First-principles data

ZrTiZnIn (P4mm) | r²SCAN | volume 19 Å³/atom
6H-silicon carbide (P6_3mc) | GFN1-xTB (tight binding) | volume 11 Å³/atom [expt.: volume 10.36 Å³/atom (6-layer polytype, diffraction)]
ZnGa4P4S (R3m) | vdW-DF2 | volume 22 Å³/atom
PbMgCd2TeSSe2 (P1) | PET-OMat-S (machine-learned potential) | volume 31 Å³/atom
ordered Cs1.5Li1.5Bi (R-3m) | SCAN+rVV10 | volume 40 Å³/atom
B2 CoGa (Pm-3m) | GGA-PBEsol | volume 11 Å³/atom [expt.: volume 11.92 Å³/atom (diffraction)]
KTlAgTaSe4 (I222) | TM | volume 26 Å³/atom
hafnium gallium antimonide (Hf2GaSb3) (P-4m2), at a pressure of 3 GPa | GGA-PBEsol | volume 21 Å³/atom
Al2NP (P3m1) | PET-OMat-S (machine-learned potential) | volume 15 Å³/atom
Sn4CGe3 (Amm2) | GGA-PBEsol | volume 25 Å³/atom
NbWSSe3 (P3m1), at a pressure of 4 GPa | optB88-vdW | volume 20 Å³/atom
cesium mercury lead sulfide (Cs2HgPbS4) (C2) | LDA | volume 31 Å³/atom
hafnium indium nitride (HfIn3N4) (Pm-3m) | SCAN+rVV10 | volume 13 Å³/atom
LaZn3Al intermetallic (I4mm) | LDA | volume 19 Å³/atom
pyrite-type zinc peroxide | r²SCAN+D4 | volume 10 Å³/atom
barium zincate (Cmcm), +2% (010) biaxial strain | mBEEF | volume 16 Å³/atom [expt.: unstrained BaZnO2 (P3121): volume 17.00 Å³/atom (diffraction)]
Zr4TiAg intermetallic (P4/mmm) | r²SCAN | volume 21 Å³/atom
In2PBi (I-42d) | r²SCAN+SOC | volume 31 Å³/atom
sodium magnesium mercury fluoride (Na2MgHgF6) (R3), uniaxially strained by +1% along [1-100] | LDA | volume 13 Å³/atom
lithium oxide (P4_2/mnm), +1% (001) biaxial strain | LDA | volume 9 Å³/atom [expt.: unstrained Li2O (Fm-3m): volume 8.19 Å³/atom (diffraction)]
ordered InSe0.25S0.75 (Cm), -0.5% (100) biaxial strain | r²SCAN+D3(BJ) | volume 27 Å³/atom
scandium gallium aluminum nitride (ScGa2Al2N5) (R3m), -0.5% (0001) biaxial strain | HSE12 | volume 11 Å³/atom
CoNiHg2 intermetallic (P4/mmm) | r²SCAN (remark: not the ground state) | volume 16 Å³/atom
gallium bismuthide (Fm-3m) | HSE | volume 26 Å³/atom